According to rev-vdW-DF2, ordered Sn0.5Ge0.5O (space group P4/nmm) has a lattice constant a of 3.730 Å, a lattice constant c of 9.223 Å, a density of 5.781 g/cm³, a mean distance to the nearest neighbour of 2.165 Å, a shortest distance from Sn to its first shell of neighbours of 2.218 Å and a longest distance from Sn to its first shell of neighbours of 2.218 Å.
At the rev-vdW-DF2 level, PtPdSe4 (space group P21/c) ([010] axis strained uniaxially by +2%) shows a lattice constant a of 5.913 Å, a lattice constant b of 7.947 Å, a lattice constant c of 5.766 Å, a density of 7.567 g/cm³, a mean distance to the nearest neighbour of 2.447 Å and a shortest distance from Se to its first shell of neighbours of 2.439 Å.
According to DFT-PBE, hexagonal GaP ((0001) in-plane biaxial strain of -1.5%) has a lattice constant a of 3.825 Å, a lattice constant c of 6.433 Å, a density of 4.104 g/cm³, a mean distance to the nearest neighbour of 2.358 Å, a shortest distance from Ga to its first shell of neighbours of 2.358 Å and a longest distance from Ga to its first shell of neighbours of 2.388 Å. When GaP (P63mc) is measured, a = 3.842, c = 6.335 Å (nanostructure, synchrotron X-ray diffraction). When unstrained GaP (F-43m) is measured, the density is 4.13 g/cm³ (theoretical density).
According to DFT-PBE, TiCrAlC (space group P-3m1) ((0001) in-plane biaxial strain of +1%) has a lattice constant a of 2.992 Å, a lattice constant c of 13.04 Å, a density of 4.559 g/cm³, a mean distance to the nearest neighbour of 2.201 Å, a shortest distance from Cr to its first shell of neighbours of 2.000 Å and a longest distance from Cr to its first shell of neighbours of 2.000 Å.
According to DFT-PBEsol, Hf2GeSiO8 (space group I-4) has a lattice constant a of 4.788 Å, a lattice constant c of 10.44 Å, a density of 8.127 g/cm³, a mean distance to the nearest neighbour of 1.787 Å, a shortest distance from Hf to its first shell of neighbours of 2.097 Å and a longest distance from Hf to its first shell of neighbours of 2.283 Å.
According to DFT-PBE, ZnSiN2 (space group P3m1) ((11-20) in-plane biaxial strain of +2%) has a lattice constant a of 3.110 Å, a lattice constant c of 5.377 Å, a density of 4.549 g/cm³, a mean distance to the nearest neighbour of 1.799 Å, a shortest distance from Zn to its first shell of neighbours of 1.967 Å and a longest distance from Zn to its first shell of neighbours of 2.193 Å.
According to DFT-PBEsol, ordered MnSe0.5Te0.5 (space group P-6m2) has a lattice constant a of 3.804 Å, a lattice constant c of 6.218 Å, a density of 6.744 g/cm³, a mean distance to the nearest neighbour of 2.656 Å, a shortest distance from Mn to its first shell of neighbours of 2.620 Å and a longest distance from Mn to its first shell of neighbours of 2.859 Å.
At the PBE+D3(BJ) level, BiSbGa2Te6 (space group Pm) ([010] axis strained uniaxially by -2.25%) shows a lattice constant a of 7.296 Å, a lattice constant b of 4.022 Å, a lattice constant c of 10.12 Å, a density of 7.108 g/cm³, a mean distance to the nearest neighbour of 2.874 Å and a shortest distance from Te to its first shell of neighbours of 2.769 Å.